{"compound": "1T-HfSe2", "space_group": "P-3m1, trigonal", "method": "PBE+D3(BJ)", "minimum optical phonon frequency ω_min at the Γ point (imaginary modes negative) [cm⁻¹]": 97.17}
{"compound": "lonsdaleite-type Sn", "method": "DFT-r2SCAN", "cell parameter a [Å]": 4.630, "unit-cell parameter c [Å]": 7.624, "crystal density [g/cm³]": 5.569, "average distance from each atom to its closest neighbor [Å]": 2.840, "shortest interatomic distance involving Sn [Å]": 2.840, "experimental value": "Sn (white tin, I41/amd): density = 7.3 g/cm³ (293 K)"}
{"compound": "Ca2O6SbTi", "space_group": "P4/mmm, tetragonal", "method": "DFT-PBE", "electronic DOS in a window of about ±0.2 eV centered on the Fermi energy [states/eV per atom]": 0.115}
{"compound": "KSbSe2", "space_group": "P2/c, monoclinic", "system": "+3% [001] uniaxial strain", "method": "DFT-PBE", "volume per atom [Å³ per atom]": 35.1, "experimental value": "unstrained KSbSe2 (P-1): volume = 30.48 Å³/atom (diffraction)"}